Computed values

As$_3$Al$_2$N$_2$P$_3$ (R3m), under 2.5 GPa pressure by GGA-PBE => calculated band gap E$_g$ 0.00 eV
Nb$_4$CN$_3$ (P3m1), P3m1 configuration, 25% heteroatomic pairs by r²SCAN+D3(BJ)-ATM => calculated band gap E$_g$ 0.00 eV
Ga$_2$AlAs$_2$Sb (Imm2) by GW (G0W0@PBE) => calculated band gap E$_g$ 1.20 eV
InCuH$_2$O$_2$ (P-4m2), under 2 GPa pressure by r²SCAN+rVV10 => calculated band gap E$_g$ 0.00 eV
LuNbO$_4$ (P2/c) by GGA-PBE => calculated band gap E$_g$ 3.40 eV
MnFe2PtNi8 (Pmmm) by LDA => calculated band gap E$_g$ 0.00 eV
SrZrO3 (P4mm), at 3 GPa by GW (G0W0@PBE) => calculated band gap E$_g$ 4.99 eV
Ir$_2$Pd (I4/mmm), -4.5% uniaxial deformation along [001], cell otherwise fixed by RPBE => calculated band gap E$_g$ 0.00 eV
CuMnSb (I-4m2), biaxial ε$_∥$ = +2%, (100) plane by GGA-PBE => calculated band gap E$_g$ 0.00 eV; vs lab value: unstrained CuMnSb (F-43m): band gap 0 eV (a metal, no gap)
AgSbOTe (P3m1), under 2 GPa pressure by PBE+D3(BJ) => calculated band gap E$_g$ 0.00 eV
LiAlH$_4$ (P-43m), (110)-plane biaxial strain: +1.5%, cell clamped out of plane by WC => calculated band gap E$_g$ 3.66 eV
InScO$_3$ (P3m1) by HSE => calculated band gap E$_g$ 2.43 eV
Mg$_4$Zn$_3$O$_7$ (R3m) by GGA-PBE => calculated band gap E$_g$ 2.41 eV
BaAl2ZrO6 (R32) by PBE0@PBE => calculated band gap E$_g$ 5.69 eV
FeCo2 (P-6m2), at 4 GPa by GGA-PBEsol (remark: doubtful) => calculated band gap E$_g$ 0.00 eV
In$_3$Al$_2$As$_3$Bi$_2$ (R3m) by HSE (remark: doubtful: the step to a band edge, which was taken from another method's bands, may not hold here) => calculated band gap E$_g$ 0.00 eV
LiH$_2$OCl (Cmcm), biaxial ε$_∥$ = +1.5%, (100) plane by HSE => calculated band gap E$_g$ 6.74 eV
Au$_2$P (Fd-3m) by HSE => calculated band gap E$_g$ 0.00 eV
ordered Sn$_{0.5}$Ge$_{0.25}$Si$_{0.25}$O$_2$ (Cmmm), +1.5% [010] uniaxial strain by HSE06@PBE => calculated band gap E$_g$ 3.19 eV
CsCl-type ZrCu, biaxial ε$_∥$ = +0.75%, (001) plane by TPSS => calculated band gap E$_g$ 0.00 eV
Pd$_5$B (I4/mmm), -2.4% [110] uniaxial strain by GGA-PBE => calculated band gap E$_g$ 0.00 eV
MgAg2SiTe4 (I-4) by GGA-PBEsol => calculated band gap E$_g$ 0.82 eV
Mn2PtPd5 (P4/mmm), +0.8% biaxial strain in the (110) plane by GGA-PBEsol => calculated band gap E$_g$ 0.00 eV
TiWO5 (Amm2), +1.2% biaxial strain in the (010) plane by GGA-PBE => calculated band gap E$_g$ 0.00 eV
ordered HfGe$_{0.5}$Si$_{0.5}$O$_4$ (Cmm2) by GGA-PBE => calculated band gap E$_g$ 2.46 eV
luzonite-type In$_{0.75}$Ga$_{0.25}$As (P-43m), -4.5% [110] uniaxial strain by LAK => calculated band gap E$_g$ 0.65 eV; vs lab value: unstrained In0.75Ga0.25As (alloy, F-43m): band gap 0.57 eV (12 K, band-to-band photoluminescence peak)
SbB3N2P2 (Pm), at 20 GPa by GGA-PBEsol => calculated band gap E$_g$ 0.00 eV
ordered CdSe$_{0.25}$Te$_{0.375}$S$_{0.375}$ (Pm) by r²SCAN => calculated band gap E$_g$ 0.81 eV
MgCd$_2$Zn$_3$O$_6$ (Cm), under 5 GPa pressure by PBEsol+D3(BJ) => calculated band gap E$_g$ 0.49 eV
Pt3NiSi4 (Pm), +1% biaxial strain in the (001) plane by revPBE => calculated band gap E$_g$ 0.00 eV
ordered PbHf$_{0.5}$Zr$_{0.5}$O$_3$ (R3m), under 6 GPa pressure by GGA-PBE => calculated band gap E$_g$ 2.98 eV
ZrSi$_2$O$_6$ (C2), +2% [100] uniaxial strain by HSE06@PBE => calculated band gap E$_g$ 6.82 eV